Computed values

WOF4 (space group P-1, No. 2) was studied in r²SCAN+rVV10, corrected for spin-orbit coupling, where its formation energy per atom equals -2.8 eV atom⁻¹. In the lab, WOF4 (C2/m) shows a formation enthalpy of -1394.4 kJ/mol (298.15 K). Within r²SCAN+D4, cadmium thiogallate (CdGa2S4) is found to have a cell volume per atom of 22 A^3/atom. In experiments on it, the volume is 22.37 Å³/atom (diffraction). Within RPA, LuNi (space group Pnma, No. 62) (r²SCAN-relaxed geometry) is found to have an atomisation energy per atom of 4.60 eV atom⁻¹. Within BEEF-vdW, cubic BSb is found to have a formation energy per atom of 0.4 eV atom⁻¹. U3Si (space group I4/mcm) was studied in vdW-DF-cx, where its cell volume per atom equals 19 A^3/atom. Experimentally, it has a volume of 19.77 Å³/atom (diffraction). Hg3Se2Br2 (space group C2/m, No. 12) was studied in DFT-PBE, where its theoretical energy band gap equals 1.5 eV. When Hg3Se2Br2 (C2/m) is measured, the band gap is 2.22 eV (direct). Within hybrid DFT (HSE06), FeSi-type PtAl is found to have a unit-cell edge length a of 4.870 Å. In the lab, PtAl (P213) shows a = 4.863 Å (FeSi type, powder XRD with LaB6 standard). CsSc(SeO3)2 (space group Pnma) was studied in DFT (r2SCAN), where its unit-cell edge length a equals 17.616 Å, its lattice parameter b equals 5.632 Å and its unit cell dimension c equals 7.022 Å. As measured, CsSc(SeO3)2 (Pnma) has a = 17.48, b = 5.604, c = 6.992 Å (298 K, diffraction, on the paper's own axes). La3CuGeSe7 (space group P63) was studied in MS2, where its unit-cell edge length a equals 10.724 Å and its unit cell dimension c equals 6.150 Å. In the lab, it shows a = 10.62 Å (hexagonal). Within RPBE, CuB2O4 (space group I-42d) (remark: in its own antiferromagnetic order) is found to have a total magnetic moment per atom of 0.0 Bohr magnetons per atom. La3LuSe6 (space group Pnnm) was studied in DFT (r2SCAN), where its unit-cell edge length a equals 14.762 Å, its lattice parameter b equals 17.763 Å and its unit cell dimension c equals 4.185 Å. In the lab, La3LuSe6 (Pnnm) shows a = 14.62, b = 17.574, c = 4.154 Å (single crystal, 193 K, single-crystal X-ray diffraction, on the paper's own axes). Within r²SCAN+D3, perovskite NaMnF3 is found to have a compression modulus of 69 GPa.